Computed values

Compound; Space group; System; Functional; Remark; Mean atomic volume [Å³ per atom]; experiment
antiperovskite Sc3InN; No. 221; -3% strain applied along the [111] axis; r2SCAN+D3(BJ); -; 17.1; unstrained Sc3InN (Pm-3m): volume = 17.60 Å³/atom (diffraction)
Ca6HfSe2S6; No. 225; -; DFT-r2SCAN; -; 25.0; -
half-Heusler LuNiSb; F-43m; -; PET-OMat-S (machine-learned potential); -; 20.4; volume = 20.04 Å³/atom (diffraction)
Nb2Ni; No. 140; -; SevenNet-0 (machine-learned potential); -; 15.9; -
ZrS3; P21/m; -2% uniaxial strain along [100]; r2SCAN+D3(BJ); -; 20.5; -
RuCoNiAl3; No. 99; (001)-plane biaxial strain: +1%; DFT (LDA); -; 12.0; -
Ga4N2PAs; I-42m; -; DFT-r2SCAN; -; 15.9; -
WMo2S5Te; No. 156; -; rVV10; -; 19.6; -
Mg2PbGeP4; I-4; -; BLYP; -; 26.5; -
MgS; P63mc; -; DFT-PBEsol; -; 22.6; MgS (Fm-3m): volume = 17.61 Å³/atom (diffraction)
Mg3Co2Ga; No. 123; -; HSE03; doubtful: it relaxed to a cell whose proportions differ from the given one's by over 8%; 17.3; -
Co3In2Ge2; No. 71; -; HSE03; -; 14.8; -